Simulation summary

compound	symmetry	case	theory	volume per atom [Å^3/atom]	lab value
rhombohedral NiAuCd2	No. 160	-	PET-OMat-S (machine-learned potential)	17.9	-
Au	-	+2% uniaxial strain along [110]	WC	17.2	unstrained Au (Fm-3m): volume = 16.96 Å³/atom (diffraction)
tetragonal RbNaMgSe2	No. 119	-	mBEEF	29.3	-
rock-salt MgSe	Fm-3m	-	DFT (LDA)	19.5	-